Computed values

At the r2SCAN meta-GGA level, S1 Zn1 [P3m1, no. 156] shows a V/N of 20 Å³ per atom. In the lab, S1 Zn1 (4-layer polytype, P63mc) shows a volume of 19.81 Å³/atom (diffraction).

At the TASK level, Al6 Cr1 Hf1 [P4/mmm, no. 123] shows a calculated VBM–CBM gap of 0.0 eV.

According to DFT-LDA, Al2 Ga3 In1 N6 [C222, no. 21] ((001) biaxial strain, ε = -1%) has an elastic strain energy of 1.840 meV atom⁻¹ and a mean in-plane normal stress in the tension-positive convention of -2.606 GPa.

According to r2SCAN meta-GGA, Co1 Cu2 I4 [Fmm2, no. 42] has a V/N of 31 Å³ per atom.

At the DFT (PBEsol) level, RbCuC2 [P4/mmm] shows an E_f of 0.4 eV per atom.

At the N12 level, Al2 Ba2 O9 Sn1 Sr1 [P-3m1, no. 164] shows an E_f of -2.4 eV per atom.

According to DFT (PBEsol), Hf1 O6 Ru1 Sr2 [C2/m, no. 12] (under an applied pressure of 10 GPa) has a net spin moment of 0.2 μB per atom.

According to r2SCAN meta-GGA, As3 In1 Ti4 [P63/mmc, no. 194] has an E_f of -0.8 eV per atom.

At the DFT (PBEsol) level, In3 La1 Se6 Y2 [C2/m, no. 12] (C2/m ordering, 67% unlike pairs) shows a V/N of 28 Å³ per atom.

At the r2SCAN meta-GGA level, C2 Ta3 Zr1 [C2/m, no. 12] shows a density of states within about 0.4 eV of the Fermi energy of 0.461 states/eV per atom.

According to HSE06 hybrid DFT, As1 Ni5 Ti1 [P4/mmm, no. 123] (remark: doubtful: it includes the strain energy of another functional's geometry) has an E_f of -0.4 eV per atom.

According to MS0, Nb3 Pt4 Si4 V1 [Pm, no. 6] (remark: doubtful: it includes the strain energy of another functional's geometry) has an E_f of -0.8 eV per atom.

At the PBEsol+U level, Ba1 O9 Sr2 Ti3 [P-3m1, no. 164] (remark: doubtful) shows a directionally averaged hole effective mass (harmonic mean) of 1.098 m_e.

According to PBEsol+DMFT, Cr2 N5 Ti2 V1 [R3m, no. 160] has a calculated VBM–CBM gap of 0.0 eV.

According to PET-OMat-S (machine-learned potential), C3 Cr5 Ga2 [R-3m, no. 166] has a bulk modulus K of 171 GPa.

According to SevenNet-0 (machine-learned potential), Mo7 Ta1 [P4/mmm, no. 123] (uniaxial strain ε = -0.8% along [110]) has a V/N of 16 Å³ per atom.

According to MACE-MPA-0 (machine-learned potential), Bi2 Cu1 Na1 O2 Se2 [P-4m2, no. 115] has a V/N of 19 Å³ per atom.

At the DFT (PBEsol) level, Ni1 O4 V1 [C2/m, no. 12] (uniaxial strain ε = -1.5% along [010]) shows a net spin moment of 0.1 μB per atom.

At the r2SCAN meta-GGA level, TiTaFeRh [F-43m] shows a V/N of 15 Å³ per atom.

According to r2SCAN meta-GGA, ordered Sn0.5Si0.5N [Ima2, no. 46] (under an applied pressure of 20 GPa) has a first-shell N bond distance (max.) of 1.733 Å and a volumetric strain of -10.63 %.

At the vdW-DF-cx level, Mn1 Te4 Ti1 [P-3m1, no. 164] ((0001) biaxial strain, ε = +3%) shows a calculated VBM–CBM gap of 0.0 eV.

According to MEAM (force field), Co1 Mn2 Ni9 [P4/mmm, no. 123] has a Voigt–Reuss–Hill shear modulus of 78.15 GPa, an E_VRH of 205.1 GPa, a C11 of 250.0 GPa, a C12 of 147.9 GPa, a C13 of 148.3 GPa and a C33 of 249.7 GPa.

At the rev-vdW-DF2 level, skippenite (Bi2Se2Te) ((11-20) biaxial strain, ε = +1.5%) shows a V/N of 31 Å³ per atom. In the lab, unstrained Bi2Se2Te (R-3m) shows a volume of 29.43 Å³/atom (diffraction).

At the r2SCAN meta-GGA level, Al2 In3 P1 Sb4 [C2, no. 5] shows a directionally averaged hole effective mass (harmonic mean) of 0.129 m_e.

According to rSCAN, Al1 Co2 Ta1 [P4/mmm, no. 123] has a density of states within about 0.2 eV of the Fermi energy of 0.649 states/eV per atom and an average Fermi velocity of 4.125 10⁵ m/s.

At the r2SCAN meta-GGA level, In8As3Sb5 [C222] (on the lattice of In8P3Sb5) shows a calculated VBM–CBM gap of 0.0 eV.

At the SevenNet-0 (machine-learned potential) level, C1 Co2 Mg1 Ru1 [P4/mmm, no. 123] shows a lowest optical-branch frequency at the BZ center (negative for an imaginary mode) of 78.34 1/cm.

According to HSE06 hybrid DFT, Ba1 Mn4 P4 Y1 [P4/mmm, no. 123] (under an applied pressure of 3 GPa) has a net spin moment of 1.7 μB per atom.

At the r2SCAN meta-GGA level, As1 Na3 S4 [I-42m, no. 121] shows an E_f of -0.9 eV per atom.

At the rMS-RPBEl level, Al2 As3 In2 Sb1 [Cmmm, no. 65] shows a density of states within about 0.2 eV of the Fermi energy of 0.465 states/eV per atom.

At the r2SCAN meta-GGA level, Co1 Ni2 Ta1 [Amm2, no. 38] ((001) biaxial strain, ε = +1.5%) shows a reflectance R at λ = 589 nm of 60.16 %, a refractive index at a wavelength of 589 nm of 4.764, an extinction coefficient κ (λ = 589 nm) of 3.822, a refractive index at a wavelength of 193 nm of 1.197 and an extinction coefficient κ (λ = 193 nm) of 2.489.

According to OFR2, Ba1 Co1 Zn3 [Pm-3m, no. 221] has a V/N of 21 Å³ per atom.